MgHg3Se3Te (#25)
functional: DFT-HSE06
calculated band gap: 0.42 eV

MoSTe (Cm), +3% uniaxial strain along [010], other dimensions held
functional: rVV10
calculated band gap: 0.59 eV

LiCd2AlS4 (#121)
functional: DFT-HSE06
calculated band gap: 3.41 eV

ScAsS3Se (#1), same cell size and shape as GaAsS3Se
functional: DFT-HSE06
calculated band gap: 2.02 eV

CdI2-type hafnium(IV) selenide, pressure: 1 GPa
functional: HSE06+D3(BJ)
calculated band gap: 0.62 eV
expt.: HfSe2 (P-3m1) at ambient pressure: band gap 1.31 eV (20 K, transmittance and thermoreflectance)

Ba2LaSbO6 (#225)
functional: DFT-HSE06
calculated band gap: 5.81 eV

CsAgHfF6 (#149)
functional: DFT-HSE06
calculated band gap: 5.46 eV

ZrP2O6F2 (#164)
functional: DFT (LDA)
calculated band gap: 4.07 eV

Ba2LaNbO6 (#87), +1.6% strain along the [100] axis, no transverse cell relaxation
functional: DFT-HSE06
calculated band gap: 4.57 eV

Pd3Ga (#221)
functional: SCAN
calculated band gap: 0.00 eV

BaCaAlAu2 (#119), same cell size and shape as BaCaMgAu2
functional: LDA+SOC
calculated band gap: 0.00 eV

GaAlN2 (#129), pressure: 5 GPa
functional: DFT-HSE06
calculated band gap: 3.55 eV

KMg4P3 (#123)
functional: DFT-r2SCAN
calculated band gap: 1.58 eV

ZrIr2In (#139)
functional: DFT-HSE06
calculated band gap: 0.00 eV

TiNbRu2 (#123), sheared by +2.4% between the [100] and [001] axes
functional: AM05
calculated band gap: 0.00 eV

molybdenum tetraboride (MoB4) (#194)
functional: SCAN
calculated band gap: 0.00 eV

Nb4CuSn (I422)
functional: DFT-HSE06
calculated band gap: 0.00 eV

FrK4Br5 (#71)
functional: DFT-HSE06
calculated band gap: 5.14 eV

CeMnSi (#129)
functional: SOGGA11
calculated band gap: 0.00 eV

Ba2CaTa2O8 (#166)
functional: DFT-HSE06
calculated band gap: 5.76 eV

HfZrN2O (#107)
functional: DD-PBE0
calculated band gap: 2.99 eV

Fr2LuAgBr6 (Fm-3m)
functional: B1WC
calculated band gap: 4.04 eV

Au2GeS3 (#9)
functional: DFT-HSE06
calculated band gap: 1.69 eV

NaRhTe2 (P-3m1)
functional: GW (G0W0 from r2SCAN)
calculated band gap: 0.97 eV